Calculations on scandium tungsten fluoride (ScWF₆) [R3̄, rhombohedral] with r2SCAN+U yield a mean atomic volume of 15.0 Å³/atom.
With r2SCAN, we obtain for sodium neptunium fluoride (NaNp₂F₉) [Pnma, orthorhombic] a mean atomic volume of 13.8 Å³/atom. As measured, it has a volume of 14.08 Å³/atom (diffraction).
With r2SCAN, we obtain for LaCuSn [F-43m] a mean atomic volume of 25.4 Å³/atom.
With r2SCAN+rVV10, we obtain for uranium niobium antimonide (U₃NbSb₅) [P6₃/mcm, hexagonal] a mean atomic volume of 25.2 Å³/atom.
With r2SCAN, we obtain for ScPd₆Tl intermetallic [P4/mmm, tetragonal] a mean atomic volume of 16.1 Å³/atom.
With r2SCAN+rVV10, we obtain for gadolinium terbium chloride (GdTbCl₆) [C2, monoclinic] a mean atomic volume of 30.5 Å³/atom.
Calculations on As₂TeI [R3̄m, rhombohedral] with r2SCAN+rVV10 yield a mean atomic volume of 29.8 Å³/atom.
Calculations on LaMnSiN [P4/nmm, tetragonal] with r2SCAN yield a mean atomic volume of 16.2 Å³/atom.
With r2SCAN, we obtain for Cu₃Ag intermetallic [P2₁/m, monoclinic] a mean atomic volume of 13.0 Å³/atom.
Calculations on Yb₂YSbO₆ [P2₁/c, monoclinic] with r2SCAN yield a mean atomic volume of 13.3 Å³/atom.
With r2SCAN+rVV10, we obtain for C₁₈H₈B₂N₄O₄ [P1̄, triclinic] a mean atomic volume of 10.9 Å³/atom. Measurements on it find a volume of 11.64 Å³/atom (173 K, diffraction).
With r2SCAN, we obtain for VNiGa intermetallic [I4mm, tetragonal] a mean atomic volume of 12.6 Å³/atom.
With r2SCAN+rVV10, we obtain for SbTe₂ [Cmce, orthorhombic] a mean atomic volume of 31.5 Å³/atom.
With r2SCAN+rVV10, we obtain for bismuth uranium telluride (BiUTe) [P4/nmm, tetragonal] a mean atomic volume of 30.6 Å³/atom.
Calculations on Sc2Co3Zn [P63/mmc] with r2SCAN yield a mean atomic volume of 14.4 Å³/atom.
Calculations on Y2Au3Al [Fmmm] with r2SCAN yield a mean atomic volume of 21.2 Å³/atom.
Calculations on sodium radium iridium oxide (NaRa₂IrO₆) [Fm3̄m, cubic] with r2SCAN yield a mean atomic volume of 14.8 Å³/atom.
With r2SCAN, we obtain for Sr2Cu2SbAs [P-6m2] a mean atomic volume of 24.2 Å³/atom.
Calculations on La₆RhZn₂ intermetallic [P6̄2m, hexagonal] with r2SCAN yield a mean atomic volume of 29.1 Å³/atom.
Calculations on Cs2AgAsI6 [Fm-3m] with r2SCAN+rVV10 yield a mean atomic volume of 39.4 Å³/atom.
Calculations on Li₂NiCr(PO₄)₂ [P2₁/m, monoclinic] with r2SCAN+U yield a mean atomic volume of 10.2 Å³/atom.
With r2SCAN, we obtain for Ni₃Cu intermetallic [Cmmm, orthorhombic] a mean atomic volume of 10.8 Å³/atom.
With r2SCAN, we obtain for aluminum americium tantalum oxide (AlAm₂TaO₆) [I4/m, tetragonal] a mean atomic volume of 11.8 Å³/atom.
Calculations on calcium arsenide (Ca₃As₄) [Fdd2, orthorhombic] with r2SCAN+rVV10 yield a mean atomic volume of 24.4 Å³/atom.
Calculations on KTl2Pb2Br7 [Imm2] with r2SCAN+rVV10 yield a mean atomic volume of 38.0 Å³/atom.
Calculations on Fe₈Co₂Ni intermetallic [C2/m, monoclinic] with r2SCAN yield a mean atomic volume of 11.5 Å³/atom.
Calculations on Zr₆CCl₁₄ [Cmce, orthorhombic] with r2SCAN yield a mean atomic volume of 24.9 Å³/atom. Experiment gives it a volume of 24.31 Å³/atom (diffraction).
With r2SCAN+rVV10, we obtain for Rb₂AsP₂ [Fmmm, orthorhombic] a mean atomic volume of 32.3 Å³/atom.
With r2SCAN, we obtain for Y6In5Ga [Cmmm] a mean atomic volume of 25.9 Å³/atom.
Calculations on VMnPd₁₄ intermetallic [P4/mmm, tetragonal] with r2SCAN yield a mean atomic volume of 14.8 Å³/atom.
With r2SCAN, we obtain for Fe₃RuRh₁₂ intermetallic [P4/mmm, tetragonal] a mean atomic volume of 13.5 Å³/atom.
Calculations on Ta₂Fe₃Co intermetallic [R3̄m, rhombohedral] with r2SCAN yield a mean atomic volume of 13.1 Å³/atom.